DFT results

crystal, space group, case, theory, remark, result, experiment
chalcopyrite ZnSnP2, I-42d, -, DFT (r2SCAN), -, energy of formation -0.28 eV/atom, formation enthalpy -86.6 kJ/mol
hexagonal Mn5Ge3, #193, -, revTPSS, -, largest atomic moment 3.05 μB; magnetisation 1.48 T; size of the spin polarisation at Fermi level 23 %; lead of parallel spins over the best other order 34 meV per magnetic atom, "ordered moment 2.6 μB (hexagonal D8_8 Mn5Si3-type, for Mn, magnetometry), saturation magnetisation 1.24 T"
GaTi6C5Sb, #164, -, DFT (r2SCAN), -, energy of formation -0.86 eV/atom, -
GaGeSe, R-3m, -, DD-RSH-CAM with spin-orbit coupling, -, calculated excess of the least direct gap over the band gap by DD-RSH-CAM 0.00 eV, -
Ta8IrCr7O32, #1, -, r2SCAN+U, -, energy of formation -2.76 eV/atom, -
Al23GdGe6O48, #6, -, DFT (r2SCAN), the magnetic order is undecided, net moment 0.09 μB/atom, -
CuCsTeS3, #12, -, r2SCAN+rVV10, -, density 4.02 g/cm³; energy above competing phases 96 meV/atom; cohesive energy 3.22 eV/atom, -
Cd2SbN3, #36, -, r2SCAN+rVV10, -, density 6.89 g/cm³; energy above competing phases 297 meV/atom; cohesive energy 3.06 eV/atom, -
InNd3Se6, #18, -, hybrid DFT (HSE06), 4f levels left out, calculated band gap 1.32 eV, -
Cd2GeTe4, I-4, -, r2SCANh, -, volume 33.6 Å³/atom, -
Al2NiLi, #225, "(210) face, no spin", DFT (r2SCAN), -, work function 3.44 eV, -
Ti6Pt7Ge5Sb2, P1, -, DFT (r2SCAN), -, energy of formation -0.83 eV/atom, -
ZrEu4N4, #12, (001) face, DFT (r2SCAN), -, surface energy 0.50 J/m2, -
ZnTc6W2Si15, #107, -, DFT (r2SCAN), -, volume 13.1 Å³/atom, -
Cu3Ir, #139, -, DFT (r2SCAN), -, density 12.95 g/cm³; cohesive energy 4.56 eV/atom; states at Fermi level 0.66 per eV per atom, -
Hf4RbN5, #187, -, DFT (r2SCAN), -, net moment 0.00 μB/atom, -